We ran mBEEF on As3B4In2Sb3 (P3m1) and found that its average DOS within approximately ±0.4 eV of the Fermi level is 0.049 states/eV per atom.
When B2 PdAl (Pm-3m) is calculated with r²SCAN (remark: without LO-TO splitting), the highest-frequency Γ mode without LO–TO splitting is 237 cm-1.
We ran vdW-DF-cx on ordered Hf0.5Zr0.5O2 (P-4m2) (+1.5% shear deformation between [001] and [110]) and found that its E_strained − E_unstrained is 0.326 meV atom⁻¹ and its shear stress is 0.576 GPa.
We ran GGA-PBEsol on RuRh2Ag (P4/mmm) and found that its Debye temperature (elastic) is 428.9 K.
We ran GGA-PBEsol on Al2Be2NP5Si2 (P1) (uniaxial strain ∥ [100]: -2.4%) (remark: without LO-TO splitting) and found that its highest-frequency Γ mode without LO–TO splitting is 696 cm-1.
We ran HSE on CsIO6Pb (P312) and found that its calculated bandgap is 3.16 eV.
When Ga2La3 (I4/mmm) is calculated with r²SCAN+SOC, the formation energy per atom is -0.47 eV/atom.
We ran OFR2 on BGaTi (P-6m2) (under biaxial strain of +0.5% in the (0001) plane) and found that its volume is 12.2 Å³ per atom.
When FePTe (P2_1/c) (at the lattice parameters of FeAsTe) is calculated with HSE, the average nearest-neighbor distance is 2.354 angstrom and the average distance from the P site to its 3 nearest neighbors is 2.281 angstrom.
When FePd3 (I4/mmm) is calculated with GGA-PBEsol, the bulk elastic modulus is 199 GPa. As measured, FePd3 (atomically ordered cubic (Cu3Au type), Pm-3m) has a bulk modulus of 183 GPa (high-pressure powder neutron diffraction).
When BaLa (P-6m2) is calculated with HSEsol (remark: doubtful), the average electron speed at the Fermi level is 2.473 10⁵ m/s.
We ran MACE-MPA-0 (machine-learned potential) on ordered SnS0.2Te0.8 (R-3m) and found that its volume is 31.1 Å³ per atom.
When ordered Zn0.25Hg0.75Se (Amm2) is calculated with HSE, the volume is 29.2 Å³ per atom.
We ran GGA-PBEsol on Sr3Ga2SnSi (Imm2) and found that its average DOS within approximately ±0.2 eV of the Fermi level is 0.310 states/eV per atom.
We ran HSE on barium disulfide (Immm) and found that its calculated E_g (direct) is 2.533 eV.
When InMg2SnSr (I4mm) (+3.6% shear deformation between [110] and [001]) is calculated with r²SCAN (remark: without LO-TO splitting), the highest-frequency Γ mode without LO–TO splitting is 236 cm-1.
We ran GGA-PBEsol on CdSb4Sn2Zn (I-4) (pressurized to 4.5 GPa) and found that its volume is 30.0 Å³ per atom.
We ran WC on AgIn4LaMg (P4/mmm) (remark: without LO-TO splitting) and found that its highest-frequency Γ mode without LO–TO splitting is 207 cm-1.
When CSiSn2 (C2) is calculated with GGA-PBEsol, the volume is 19.9 Å³ per atom.
We ran GFN1-xTB (tight binding) on AlAs2In3P2 (P3m1) (uniaxial strain ∥ [1-100]: -4.5%) and found that its lowest zone-center optical phonon frequency (negative if imaginary) is 17.63 cm-1.
We ran PET-OMAD-S (machine-learned potential) on Ag2ZnSiSSe3 (Cm) (-0.8% biaxial strain in the (100) plane) and found that its volume is 22.4 Å³ per atom.
We ran HSEsol on CdGa2ZnZr8 (P422) and found that its calculated bandgap is 0.00 eV.
When Al4Si (I4/m) is calculated with HSE, the formation energy per atom is 0.12 eV/atom.
We ran HSE on ordered ZnS0.8Te0.2 (R3m) (pressurized to 3 GPa) and found that its lowest zone-center optical phonon frequency (negative if imaginary) is 36.28 cm-1.